| compound | space group | system | method | remark | volume [Å³ per atom] | measured |
|---|---|---|---|---|---|---|
| Mn2AlB2 MAB phase | Cmmm | +2.4% biaxial strain in the (100) plane | HISS | doubtful: the cells may be in different spin or electronic states, so their differences needn't come from the stated change | 10 | unstrained Mn2AlB2 (Cmmm): volume 9.35 Å³/atom (diffraction) |
| Sr4Te3 | R-3m, #166 | uniaxially strained by -2.4% along [1-100] | GAM | - | 43 | - |
| MgFe2Pd9 | P4/mmm | - | MACE-MPA-0 (machine-learned potential) | - | 15 | - |
| AlScMgTe4 | I-4, #82 | - | PBEsol | - | 33 | - |
| 1T-HfS2 | P-3m1 | -1% uniaxial strain along [0001] | r2SCAN+D3(BJ) | - | 22 | - |
| CsRbMgI4 | I4mm | - | HSE06 | - | 46 | - |
| Si5Ge3C2 | Cm, #8 | external pressure of 9 GPa | PET-MAD-S 1.6 (machine-learned potential) | - | 15 | - |
| Mg5Eu | P6/mmm, #191 | - | r2SCAN | - | 27 | Mg5Eu (P63/mmc): volume 28.07 Å³/atom (diffraction) |
| Zn5CdO6 | P3m1, #156 | - | MACE-MPA-0 (machine-learned potential) | - | 13 | - |
| Ti3Ta2Si4 | P21/c, #14 | - | PBEsol | - | 15 | - |
| Ag2Ca | P6/mmm, #191 | - | mBEEF | - | 24 | Ag2Ca (Imma): volume 23.05 Å³/atom (diffraction) |
| Zr2MnIr2CuAl2 | P-4m2 | P-4m2 order with 100% unlike pairs | PBEsol | - | 15 | - |
| AlRu7 | Fm-3m, #225 | - | PET-OMat-S (machine-learned potential) | - | 14 | - |
| CoSr2N2O8 | C2/m, #12 | - | HSE06 | - | 13 | - |
| CrLi2Br4 | C2/m, #12 | (010) plane strained biaxially by +0.8% | r2SCAN | - | 24 | - |
| ZnCuPdLa | R3m, #160 | (0001) plane strained biaxially by -0.5% | r2SCAN+rVV10 | - | 20 | - |
| W3Al | Immm, #71 | - | LDA | - | 15 | - |
| Cu2MgSiS4 | Pmn21, #31 | - | SevenNet-l3i5 (machine-learned potential) | - | 19 | volume 18.83 Å³/atom (293 K, diffraction) |
| scheelite lutetium vanadate | - | - | HSE06 | - | 11 | LuVO4 (I41/amd): volume 12.80 Å³/atom (298 K, diffraction) |
| TlSc2RbSe4 | P-6m2, #187 | - | PBEsol | - | 26 | - |
| PtPd2Au | P4/mmm | +2% biaxial strain in the (001) plane | PBEsol | - | 15 | - |
| L11 CuPt | R-3m, #166 | uniaxially strained by -1% along [11-20] | EAM (force field) | - | 13 | - |
| IrCuNi2Al4 | R-3m | - | PET-OMat-S (machine-learned potential) | - | 13 | - |
| ZnMnZr2 | P4/mmm, #123 | external pressure of 7.5 GPa | PET-OMat-S (machine-learned potential) | - | 16 | - |